DFT results

PBEsol run on B2 ScCu (remark: without LO-TO splitting) finished: highest Γ-point phonon frequency = 194 cm^-1
sX-LDA run on 2H-InAs, -4.5% biaxial strain in the (0001) plane, other dimensions held finished: calculated minimum direct band gap = 0.403 eV [lab value: InAs (wurtzite, P63mc): band gap 0.44 eV (nanostructure, 300 K, polarized photocurrent spectroscopy)]
HSE06 run on Co2TiSi2 (space group I4/mmm) finished: calculated VBM–CBM gap = 0.00 eV
LDA run on TiNi2Si2 (space group I4/mmm) finished: ΔEf = -0.73 eV per atom
PET-MAD-S 1.6 (machine-learned potential) run on BaSnN2 (space group P4/nmm) (remark: without LO-TO splitting) finished: highest Γ-point phonon frequency = 644 cm^-1
HSE12 run on RuCoAl (space group Cmcm), -1.6% biaxial strain in the (001) plane finished: magnetic moment = 0.93 Bohr magnetons per atom
PBEsol run on Ba2SiS4 (space group Ama2) finished: static k value = 11.5
r2SCAN+D3(BJ)-ATM run on CsRbHBr (space group R3m) finished: static k value = 6.3
r2SCANh run on LiPbN (space group P63mc) finished: calculated VBM–CBM gap = 1.84 eV
PET-OMat-S (machine-learned potential) run on SrAuSi (space group P-6m2) finished: average volume per atom = 24.8 Å3/atom
HSE06 run on Li4OCl2 (space group I4/mmm) finished: calculated minimum direct band gap = 7.112 eV
vdW-DF run on MoNi2 (space group Fd-3m) finished: average DOS within approximately ±0.2 eV of the Fermi level = 1.461 states/eV per atom, modulus of rigidity (Hill average) = 93.76 GPa, VRH-averaged elastic modulus E = 244.0 GPa, C11 = 328.3 GPa, C12 = 142.6 GPa, C44 = 94.36 GPa